r²SCAN predicts that sinoite (Si2N2O) (biaxial ε∥ = -0.8%, (100) plane) has a total energy per atom referenced to zero strain of 1.400 meV/atom and an average in-plane stress (tensile positive) of -2.364 GPa. PBEsol predicts that Pb5SeTe4 (No. 12) (biaxial ε∥ = +2%, (010) plane) has an atomic volume of 33.2 Å³ per atom. EAM (force field) gives NiCu4 (I4/m) (-1.2% biaxial strain in the (001) plane) a lowest Γ-point phonon frequency excluding acoustic modes (imaginary reported as negative) of 159.2 cm-1. PBEsol predicts that stannite Cu2CdSnSe4 (No. 121) (+3% uniaxial deformation along [001]) has a lowest Γ-point phonon frequency excluding acoustic modes (imaginary reported as negative) of 47.82 cm-1. HSE12s gives AuSnSb (No. 156) (pressure: 6 GPa) (remark: without LO-TO splitting) a highest phonon wavenumber at q = 0 (without LO–TO splitting) of 141 cm-1. r²SCAN gives In5P3As2 (No. 5) a theoretical smallest direct gap of 0.637 eV. Experiment gives In5P3As2 (alloy, F-43m) a band gap of 0.93 eV (film, 4 K, photoluminescence). MACE-MPA-0 (machine-learned potential) gives LiPd2Au9 (No. 164) an atomic volume of 17.3 Å³ per atom. PBEsol predicts that Sr2Ca4TeS5 (No. 5) has an atomic volume of 25.2 Å³ per atom.